PBEsol predicts that Au5Pt [P4/mmm] (remark: without LO-TO splitting) has a highest phonon wavenumber at q = 0 (without LO–TO splitting) of 165 1/cm.

r2SCANh gives SrCa2As2 [P-3m1] (+2.4% biaxial strain in the (0001) plane, other dimensions held) a calculated electronic band gap of 2.32 eV.

HISS gives Sr2Au3Ge [R-3m] (+1.5% biaxial strain in the (0001) plane, other dimensions held) (remark: without LO-TO splitting) a highest phonon wavenumber at q = 0 (without LO–TO splitting) of 134 1/cm.

r2SCAN predicts that GaInS2 [R-3m] has a D_calc of 4.927 g/cm³, a mean nearest-neighbour distance of 2.650 Å, a lattice parameter a of 3.607 Å, a c of 22.32 Å and an average of the 6 shortest interatomic distances from the Ga site of 2.481 Å.

r2SCAN gives ceria (ceric oxide) (-1.6% biaxial strain in the (001) plane) a mean atomic volume of 13.1 Å3/atom. When unstrained CeO2 (Fm-3m) is measured, the volume is 13.20 Å³/atom (diffraction).

PBEsol gives magnesite (magnesium carbonate) (+1.5% biaxial strain in the (0001) plane) (remark: without LO-TO splitting) a highest phonon wavenumber at q = 0 (without LO–TO splitting) of 1434 1/cm. In the lab, unstrained MgCO3 (R-3c) shows a highest zone-centre phonon of 1446 cm⁻¹ (single crystal, Raman).

mTASK gives BeNa2I3Br [Cm] a calculated direct band gap of 7.306 eV.

PBEsol gives Ba3In4O9 [R3] a stiffness matrix element C33 of 219.2 GPa, a stiffness matrix element C44 of 29.59 GPa, a Poisson's ratio (Hill) of 0.327, a polycrystalline longitudinal elastic wave velocity vl of 5.059 km/s, a vt (polycrystal) of 2.564 km/s and a θD from elastic constants of 344.7 K.

PBEsol gives WRu3Si4 [R3] (+0.75% shear strain between [11-20] and [1-100]) a min. optical phonon freq. at Γ (imag. as negative) of 137.8 1/cm.

MACE-MPA-0 (machine-learned potential) predicts that In4As2NP [Cm] (+2% uniaxial strain along [001]) (remark: without LO-TO splitting) has a highest phonon wavenumber at q = 0 (without LO–TO splitting) of 427 1/cm.

MACE-MPA-0 (machine-learned potential) predicts that YCo2Ge2 [I4/mmm] (-1.5% biaxial strain in the (001) plane) has a total energy per atom referenced to zero strain of 4.128 meV/atom and a direction-averaged in-plane stress σip (positive for tension) of -2.775 GPa.

PET-OMAD-S (machine-learned potential) gives BaInSnH [P3m1] a shear modulus (VRH average) of 22.94 GPa, a Young's modulus (Voigt–Reuss–Hill average) of 56.95 GPa, a stiffness matrix element C11 of 87.24 GPa, a stiffness matrix element C12 of 29.27 GPa, a stiffness matrix element C13 of 22.20 GPa and a stiffness matrix element C33 of 38.29 GPa.

WC gives K2ZrH6 [P-62m] a θD from elastic constants of 430.7 K.

HSE06 gives Al3InP2Sb2 [Cm] an Al2PSb–In2PSb mixing energy (Cm endmembers as reference) of 16.83 meV/atom.

optB88-vdW gives Sc2SnSe4 [C2/m] an E_form of -1.40 eV atom⁻¹.

vdW-DF3-opt1 gives zinc-blende beryllium monoxide (at 2 GPa) a mean atomic volume of 6.8 Å3/atom. When BeO (P63mc) at ambient pressure is measured, the volume is 6.90 Å³/atom (diffraction).

HSE06 gives Ba2HgO2Br2 [C2/m] (+1.2% uniaxial strain along [001]) (remark: doubtful: the step to a band edge, which was taken from another method's bands, may not hold here) a calculated electronic band gap of 4.94 eV.

HSE06 predicts that SiGe [P-6m2] has a mean atomic volume of 21.3 Å3/atom.

PBEsol predicts that zinc indium telluride [I-4] has a mean atomic volume of 32.7 Å3/atom.

r2SCAN predicts that MgZn2S2Se [P3m1] has a D_calc of 3.821 g/cm³, a mean nearest-neighbour distance of 2.381 Å, a lattice parameter a of 3.938 Å, a c of 9.648 Å and an average of the 4 shortest interatomic distances from the Mg site of 2.427 Å.

PBEsol gives Mg2SiSe4 [Fd-3m] (at 1.5 GPa) (remark: without LO-TO splitting) a highest phonon wavenumber at q = 0 (without LO–TO splitting) of 399 1/cm.

HSE06 predicts that ZnGa4P4S [R3m] has a min. optical phonon freq. at Γ (imag. as negative) of 57.43 1/cm.

LDA predicts that AgSeO3 [P21/m] (remark: doubtful) has a directionally averaged hole effective mass (harmonic mean) of 3.200 m₀.

r2SCAN gives Ga3BNAs3 [Amm2] a mean atomic volume of 17.3 Å3/atom.